We ran revPBE on a (100)-oriented surface of HInO2 (Pmn21) (4.9 Å thick layer) and found that its ionization potential is 5.81 eV.
When AgTcO4 (I41/a) is calculated with LDA, the volume is 12.2 Å³ per atom. In the lab, it shows a volume of 13.84 Å³/atom (100 K, diffraction).
We ran LDA on a gallium-for-tin substitution (Ga_Sn) in ordered Sn0.5Ge0.5 (P63mc) (1 out of 18) and found that its density of states within about 0.4 eV of the Fermi level is 0.110 states/eV per atom.
When a carbon-for-nitrogen substitution (C_N) (next to 3 Ta and 3 W) in TiTaWN3 (P3m1) (1 out of 12) is calculated with r2SCAN, the lattice constant a is 2.899 Å, the lattice constant c is 8.500 Å, the mean distance from the doped site to its 6 nearest neighbours is 2.209 Å and the change in volume per atom is 0.394 %.
When neutral antisite gallium on the phosphorus sublattice (Ga_P) (site 2 of 3) in ordered GaAs0.5P0.5 (P3m1) (relative to the pure elements, supercell of 36 atoms) is calculated with SevenNet-0 (machine-learned potential), the defect formation energy is 1.39 eV.
When a sheet of AlSe (C2/m) (2 layers) is calculated with rev-vdW-DF2, the ionization potential is 5.23 eV.
We ran PET-OMat-S (machine-learned potential) on MgGeSi2N4 (I-4) and found that its volume is 11.7 Å³ per atom.
When neutral antisite silicon on the germanium sublattice (Si_Ge) in GeSi2N4 (I-42d) (relative to the pure elements, supercell of 28 atoms) is calculated with PBEsol (remark: doubtful: it includes the strain energy of another functional's geometry), the defect formation energy is -2.16 eV.
We ran SevenNet-0 (machine-learned potential) on a neutral vacant aluminum site (Va_Al) (site 3 of 3) in ScAl3O6 (R3) (relative to the pure elements, supercell of 40 atoms) and found that its defect formation energy is 11.05 eV.
When ordered BiI0.75Br0.25 (Cm) is calculated with PBE+D3(BJ), the energy of formation is -0.53 eV per atom.
When a neutral vacant oxygen site (Va_O) in Zn2SiO4 phase II (relative to the pure elements, supercell of 28 atoms) is calculated with SevenNet-l3i5 (machine-learned potential), the defect formation energy is 5.18 eV.
When Hf2Zr3TiC2N4 (Amm2) is calculated with PET-OMat-S (machine-learned potential), the volume is 11.9 Å³ per atom.
We ran PBEsol on HfZr3Si4Se2S2 (I4mm) and found that its density is 6.314 g/cm³, its mean distance to the nearest neighbour is 2.620 Å, its lattice constant a is 4.998 Å, its lattice constant c is 16.56 Å, its mean distance from Zr to its 9 nearest neighbours is 2.760 Å and its mean distance from Hf to its 9 nearest neighbours is 2.776 Å.
When a (100)-oriented surface of In2GaPAs2 (Imm2) (4.2 Å thick layer) is calculated with PW91, the electron affinity is 3.67 eV.
We ran r2SCAN on a (11-20)-oriented surface of ordered In0.5Ga0.5P (P3m1) (4.0 Å thick layer) and found that its electron affinity is 3.74 eV.
We ran LDA on Ru3Rh4 (C2/m) and found that its density of states within about 0.2 eV of the Fermi level is 1.106 states/eV per atom.
We ran r2SCAN on a magnesium-for-titanium substitution (Mg_Ti) (site 3 of 3) in Ti4Nb3Al9 (P4/mmm) (1 out of 8) and found that its density of states within about 0.4 eV of the Fermi level is 0.538 states/eV per atom.
We ran PBEsol on a (10-10)-oriented surface of ordered Si0.5Ge0.5 (R-3m) (4.6 Å slab, dangling bonds saturated with H) and found that its calculated band gap is 1.94 eV. In the lab, Si0.5Ge0.5 (alloy, amorphous) shows an optical gap of 1.43 eV (film, hydrogenated a-Si,Ge:H, about 50 at.% Ge, magnetron sputtered, Tauc plot).
When ScSbSe2Te (R3m) is calculated with HSE06, the calculated band gap is 0.75 eV.
When a (11-20)-oriented surface of HfSi (P63/mmc) (5.6 Å thick layer) is calculated with PBEsol, the density of states within about 0.2 eV of the Fermi level is 1.075 states/eV per atom.
When ordered Na0.5Li0.5Pt2 (F-43m) is calculated with revPBE (remark: doubtful), the density of states within about 0.4 eV of the Fermi level is 0.399 states/eV per atom.
When the (100) surface of Sr2TiSnO6 (I4/m) (8.5 Å film) is calculated with PBE0, the electron affinity is 2.93 eV.
We ran PBEsol on a (110)-oriented surface of LuNiP (F-43m) (8.2 Å thick layer) and found that its ionization potential is 3.22 eV.
When the (110) surface of Ag (Fm-3m) (8.8 Å film) is calculated with PBE, the density of states within about 0.2 eV of the Fermi level is 0.295 states/eV per atom.
We ran r2SCAN on W2MoSi6 (C222) and found that its volume is 13.3 Å³ per atom.
We ran B3LYP on K2TaNbO6 (Fm-3m) and found that its calculated widest gap near the Fermi level is 3.432 eV and its calculated gap between filled and empty levels is 3.432 eV. In the lab, KTa0.5Nb0.5O3 (alloy) shows a band gap of 3.6 eV.
When a (100)-oriented surface of YSc2InN4 (I4/mmm) (11.6 Å thick layer) is calculated with RPBE, the electron affinity is 2.38 eV.
We ran PBEsol on PtPdSi2 (Pmc21) and found that its volume is 14.7 Å³ per atom.
We ran LDA on the (010) surface of TiVO4 (Cmmm) (9.7 Å film) and found that its work function is 5.36 eV.
When Al2GaB3N3P3 (P31m) is calculated with PBE+D3(BJ), the calculated band gap is 1.16 eV.
We ran r2SCAN on SnSiGe2O8 (C2) and found that its calculated band gap is 3.66 eV.
When WSSe (Pm) is calculated with PBE+D3(BJ), the calculated widest gap near the Fermi level is 0.802 eV and the calculated gap between filled and empty levels is 0.802 eV. As measured, WSSe (P3m1) has an optical gap of 1.9 eV (film, 1 layer, 0 K, photoluminescence).